r²SCAN run on Na2MoO4 in Fd-3m finished: shear modulus G = 33 GPa, Young's modulus E = 85 GPa
r²SCAN+U run on CuPtO2 in Pmna finished: bulk modulus B0 = 183 GPa
r²SCAN run on (102) Hf3TiNi4Ge4 surface in I-42m, spin polarization neglected finished: specific surface energy = 2.37 J m-2
r²SCAN run on CaAg11Al in C2/m finished: magnetic moment per atom = 0.00 Bohr magnetons per atom
r²SCAN+U run on W2O5 in C2/c finished: cell volume per atom = 11.8 Å^3/atom
r²SCAN, Reuss's bound at 300 K run on NbCo in Pm-3m finished: Reuss bulk modulus KR at 300 K (r2SCAN) = 191.9 GPa
r²SCAN+rVV10 run on Ba2Ag17 in R-3m finished: cell volume per atom = 20.2 Å^3/atom
r²SCAN+rVV10 run on NaAl(CN2)2 in Pnma finished: cell volume per atom = 12.4 Å^3/atom
HSEsol, of the electrons alone, at long wavelengths run on CsScSnS4 in C2/m finished: linear birefringence = 0.460, refractive index = 2.187
r²SCAN run on TiV4B6 in Cmmm finished: cell volume per atom = 8.8 Å^3/atom
HSE06 run on AsPo2 in P21/c finished: computed smallest direct gap = 0.62 eV
r²SCAN+rVV10 run on (100) SiTeS surface in P21/c finished: ionization energy = 5.83 eV
PBEsol run on CaAg5Cd in I-4m2 finished: cell volume per atom = 19.4 Å^3/atom
r²SCAN run on CaMgMn2O4 in Pc finished: cell volume per atom = 13.6 Å^3/atom
r²SCAN run on AlSiO2N in Pca21 finished: cell volume per atom = 12.5 Å^3/atom
GW (G0W0@r²SCAN) run on LiScS2 in P63mc finished: computed energy gap = 3.64 eV
r²SCAN, for the best-conducting or the mean polarisation run on LiMgGa in Pnma finished: first plasmon energy Ep (best-conducting or mean polarisation) = 12.56 eV
r²SCAN+rVV10 run on Ba2ZnTeO6 in R-3m finished: magnetic moment per atom = 0.00 Bohr magnetons per atom
an independent-particle absorption spectrum (r²SCAN+rVV10, shifted to HSE06's gap) run on AgGaTe2 in I-42d finished: computed blueshift of the optical absorption onset from the electronic band gap = 0.17 eV, optical anisotropy Δn (589 nm) = 0.008, real part of the complex refractive index at 589 nm = 3.71; vs measured: size of the birefringence 0.017 (at 15000 nm), refractive index 3 (infrared refractive index)
r²SCAN run on Sc7O6N in R-3 finished: mass per unit volume = 4.55 g/cm3, signed distance to the hull of all other phases (positive above) = 55 meV atom⁻¹, electronic density of states at the Fermi level N(EF) = 0.35 per eV per atom
AMSET without the carriers' screening of phonons (r²SCAN's bands fitted to HSE06's, with spin-orbit coupling) run on YGeSbTe4 in P21/m finished: μh (p = 10¹⁹ cm⁻³, 900 K, AMSET) = 7 cm²/(V s)
r²SCAN, from the Fermi surface run on Mg2Cu6Si3 in Ibam finished: average plasma frequency = 3.86 eV
r²SCAN run on BaHfSe3 in P21/c finished: mass per unit volume = 6.31 g/cm3, signed distance to the hull of all other phases (positive above) = 28 meV atom⁻¹, cohesive energy (E_coh) = 5.10 eV/atom
Boltzmann equation in PET-MAD, on a structure that the potential relaxed and DFT didn't run on Be3PdTe2Se2 in P42/mmc, temperature: 300 finished: off-diagonal fraction κOD/κL at 300 K (phonon Boltzmann transport, MLFF) = 0.93 %, MLIP-BTE ratio of four-phonon to total scattering for heat-conducting modes at T = 300 K = 7.6 %, Λ50 at 300 K (phonon BTE, MLIP) = 50.6 nm, 300 K lattice thermal conductivity (LTC) along a from the Peierls–Boltzmann equation using a machine-learned potential = 19.04 W/mK, κ_lat along the b axis at 300 K from the phonon Boltzmann equation with a machine-learned potential = 19.04 W/mK, lattice thermal conductivity along [001] at 300 K obtained by solving the BTE with MLIP force constants = 5.08 W/mK